{"compound": "LaMnAs", "space_group": "Amm2", "method": "PBE", "net magnetization [Bohr magnetons per atom]": 0.00}
{"compound": "orthorhombic TiSe", "space_group": "Pnma", "system": "+0.8% axial strain in the [100] direction", "method": "SevenNet-0 (machine-learned potential)", "V/N [Å³/atom]": 17.6, "measured": "unstrained TiSe (Pnma): volume 17.56 Å³/atom (diffraction)"}
{"compound": "alpha-W₂C", "space_group": "P-3m1", "method": "LDA (VWN)", "calculated E_gap [eV]": 0.00, "measured": "W2C (orthorhombic, Pbcn): band gap 0 eV (metallic, no gap)"}
{"compound": "Mg3Zn2O5", "space_group": "C2/m", "system": "+1.6% biaxial strain in the (001) plane, other dimensions held", "method": "PBE", "me* [m0]": 0.26}
{"compound": "monoclinic Ta₂W₂Ge₃Si₅", "space_group": "Pm", "method": "PBEsol", "formation enthalpy [eV atom⁻¹]": -0.33}
{"compound": "tetragonal BiScPb₂O₆", "space_group": "P4/mmm", "method": "SevenNet-0 (machine-learned potential)", "formation enthalpy [eV atom⁻¹]": -1.58}
{"compound": "AgAuCl2", "space_group": "R-3m", "method": "PBEsol", "remark": "without LO-TO splitting", "highest-frequency Γ mode without LO–TO splitting [cm⁻¹]": 192}
{"compound": "trigonal MoMnP₂", "space_group": "P-3m1", "method": "PBE", "net magnetization [Bohr magnetons per atom]": 0.36}
{"compound": "rhombohedral LiICl₂", "space_group": "R-3m", "system": "pressure: 1.5 GPa", "method": "PBE+D3(BJ)", "dilatation ΔV/V [%]": -11.09}
{"compound": "ZrVF6", "space_group": "Fm-3m", "method": "LDA", "Poisson's ratio from the Hill-averaged bulk and shear moduli": 0.339}
{"compound": "Al3NP2", "space_group": "P3m1", "system": "on the lattice of Ga3NP2", "method": "r2SCAN", "calculated E_gap [eV]": 0.62}
{"compound": "tetragonal ZrHfC₂", "space_group": "P4/mmm", "system": "+1% axial strain in the [001] direction", "method": "PBE", "average transverse strain [%]": -0.176}
{"compound": "tetragonal HgNaCl₂", "space_group": "P4/mmm", "method": "LAK", "N(E) within ~0.2 eV of EF [states/eV per atom]": 0.262, "mean magnitude of the group velocity on the Fermi surface [10⁵ m/s]": 6.367}
{"compound": "rock-salt SrS", "method": "GW (G0W0@PBE)", "calculated lowest direct bandgap [eV]": 4.512, "measured": "smallest direct gap 4.83 eV (NaCl type, single crystal, 2 K, direct gap at X point)"}
{"compound": "MgCd2S2Se", "space_group": "P3m1", "method": "MACE-MPA-0 (machine-learned potential)", "V/N [Å³/atom]": 26.6}
{"compound": "hexagonal Ru₆LaDyC₄", "space_group": "P6/mmm", "system": "biaxially strained by +1.2% in the (11-20) plane", "method": "PBE", "N(E) within ~0.4 eV of EF [states/eV per atom]": 0.724, "spin polarization near the Fermi level [%]": -40.66, "max. atomic spin moment ms [μB]": 4.703, "average in-plane normal stress (+ tensile, − compressive) [GPa]": 5.508}
{"compound": "rhombohedral LiBS₂", "space_group": "R3m", "system": "pressure: 6 GPa", "method": "PBE", "me* [m0]": 0.45}
{"compound": "orthorhombic W₅Ti", "space_group": "Cmmm", "system": "pressure: 3 GPa", "method": "PBE", "N(E) within ~0.2 eV of EF [states/eV per atom]": 0.654}
{"compound": "zinc-blende ZnS", "space_group": "F-43m", "system": "(111)-plane biaxial strain: +1%, cell clamped out of plane", "method": "PBEsol", "E(ε) − E(0) [meV per atom]": 2.106, "average in-plane normal stress (+ tensile, − compressive) [GPa]": 1.732}
{"compound": "monoclinic HfCrCuSe₄", "space_group": "P2/m", "system": "-2% axial strain in the [001] direction", "method": "PBEsol", "V/N [Å³/atom]": 19.3}
{"compound": "tetragonal Pb₂Fe₂LaCe", "space_group": "P4mm", "method": "PW91", "remark": "doubtful", "calculated E_gap [eV]": 0.00}
{"compound": "cubic AgTi", "space_group": "Pm-3m", "system": "with the lattice vectors of LuAg", "method": "WC", "net magnetization [Bohr magnetons per atom]": 0.66}
{"compound": "ZnBi2GeO6", "space_group": "R3", "system": "on the lattice of ZnBi2SnO6", "method": "r2SCAN", "calculated lowest direct bandgap [eV]": 3.683}
{"compound": "orthorhombic TiSnSr₂O₆", "space_group": "Amm2", "method": "LDA", "formation enthalpy [eV atom⁻¹]": -3.09}